First-principles data

PBE+U run on Na3AsSe3 (space group R3c, rhombohedral) finished: calculated smallest direct gap = 1.878 eV
optB88-vdW run on Li2TaNbO6 (space group R-3, rhombohedral), -4.5% biaxial strain in the (0001) plane finished: calculated smallest direct gap = 2.973 eV
GLLB-SC run on Be2YN2Cl (space group P-6m2, hexagonal), +1.6% biaxial strain in the (0001) plane, other dimensions held finished: calculated smallest direct gap = 3.561 eV
GLLB-SC run on ordered Ga0.5Al0.5N (space group P3m1, trigonal), +0.8% biaxial strain in the (0001) plane finished: calculated smallest direct gap = 4.387 eV
optB88-vdW run on TiSi3O8 (space group P3m1, trigonal), +4.5% biaxial strain in the (10-10) plane, other dimensions held finished: calculated smallest direct gap = 3.707 eV
r²SCAN+D3(BJ) run on HfTiS4 (space group P-3m1), -2% biaxial strain in the (0001) plane finished: calculated smallest direct gap = 0.712 eV
optB88-vdW run on HgPSe3 (space group C2/m, monoclinic), +1% biaxial strain in the (001) plane (remark: doubtful: the gap is so narrow that the bands may be crossed or inverted) finished: calculated smallest direct gap = 0.644 eV
GFN1-xTB (tight binding) run on alpha-silicon nitride, +1% biaxial strain in the (0001) plane finished: calculated smallest direct gap = 4.654 eV [expt.: unstrained Si3N4 (P31c): optical gap 5.6 eV (powder, diffuse reflectance edge)]
HSE06@PBE run on α-Ga2O3 (space group R-3c), +2.4% biaxial strain in the (0001) plane, other dimensions held finished: calculated smallest direct gap = 4.004 eV [expt.: unstrained Ga2O3 (α (corundum), R-3c): smallest direct gap 5.3 eV]
WC run on Ge4Bi3SbTe10 (space group Pm, monoclinic) (remark: doubtful) finished: calculated smallest direct gap = 0.414 eV
rSCAN run on beta-tungsten disilicide (remark: doubtful: the gap is so narrow that the bands may be crossed or inverted) finished: calculated smallest direct gap = 0.694 eV
PBE0@PBE run on MoSSe, atomically thin sheet, -2% biaxial strain in its plane finished: calculated smallest direct gap = 2.859 eV
PBE+D3(BJ) run on 1T-tin diselenide (space group P-3m1, trigonal) finished: calculated smallest direct gap = 0.836 eV [expt.: smallest direct gap 1.62 eV (CdI2 type, single crystal, 300 K, forbidden direct transitions, optical absorption edge)]
r²SCAN run on cesium peroxide (CsO) (space group Immm, orthorhombic), on the lattice of RbO finished: calculated smallest direct gap = 2.475 eV
GGA-PBE run on MgZn3SeTe3 (space group P3m1), at 3 GPa finished: calculated smallest direct gap = 0.672 eV
WC run on Sr2TiPbO6 (space group I4/m) finished: calculated smallest direct gap = 1.740 eV